[r2SCAN+SOC] Rh4Y2MgP3 (space group C222), Zr incorporated on the Y sublattice (Zr_Y), 1 in 6 (remark: doubtful: it includes the strain energy of another functional's geometry): energy of substitution = 0.82 eV
[PET-OMat-S (machine-learned potential)] Cd6SSe2Te3 (space group P-4m2), neutral native S interstitial (S_i), 24-atom cell, from the pure elements: ΔE_f = 1.03 eV
[r2SCAN+rVV10] Sc2MgN (space group P63/mmc), (10-10) slab, 13.9 Å film: work function φ = 3.31 eV
[r2SCAN+rVV10] SnMoTe4 (space group P-6m2) (remark: doubtful): average DOS within approximately ±0.4 eV of the Fermi level = 0.374 states/eV per atom
[r²SCAN] FeIr2Pd (space group R3m), (11-20) surface, 5.4 Å film: work function φ = 4.95 eV
[HSE] Hg3Eu, film, in (0001) orientation,, about 8 Å thick (remark: not the ground state): highest spin moment of any atom = 7.138 μB
[MACE-MPA-0+D3(BJ) (machine-learned potential)] PtHf2S3Se3 (space group Cm): lowest q = 0 optical phonon frequency ν_opt (minus sign if imaginary) = 44.58 cm⁻¹
[r²SCAN] CsFr3H4O4 (space group P1): θ_D from elastic constants = 159.3 K
[r²SCAN] Cu3Ti (space group Pmmn), (100) slab, 6.4 Å film: avg. NN distance r_NN = 2.531 Å, geometric slab thickness excluding atomic radii = 4.259 Å, minimum nearest-neighbour distance = 2.518 Å
[GGA-PBEsol] ZnK2Br4 (space group P21/m), neutral K vacancy (V_K) (site 2 of 2), 28-atom cell: mean radial shift ⟨Δr⟩ of the defect's first neighbours (negative if inward) = 0.030 Å, maximum host-atom displacement = 0.418 Å
[LDA] AlGaSeS (space group P3m1), 2D slab, 2 layers: cleavage energy E_cl = 0.16 J m-2
[HSE] chalcopyrite CdGeAs2, Ir incorporated on the Ge sublattice (Ir_Ge), 1 in 8: calculated largest E_g near the Fermi energy = 0.558 eV, calculated occupied-unoccupied gap = 0.000 eV; vs experimental value: undoped CdGeAs2 (I-42d): band gap = 0.57 eV
[r²SCAN] Ag4Zr (space group C2/m): a-axis lattice constant = 5.139 Å, lattice parameter b = 14.70 Å, c-axis lattice parameter = 2.913 Å, calculated density = 9.570 g/cc, avg. NN distance r_NN = 2.886 Å, average bond length from Zr to its 12 closest atoms = 2.969 Å
[r2SCAN+rVV10] Mn3PtS8 (space group R-3m): total magnetic moment per atom = 0.75 μB/atom
[r2SCAN+D3(BJ)-ATM] AlCu4Ag2 (space group R3m): calculated band gap E_g = 0.00 eV
[LDA (VWN)] PdV2 (space group Fd-3m), Cd incorporated on the Pd sublattice (Cd_Pd), 1 in 8: average DOS within approximately ±0.4 eV of the Fermi level = 0.967 states/eV per atom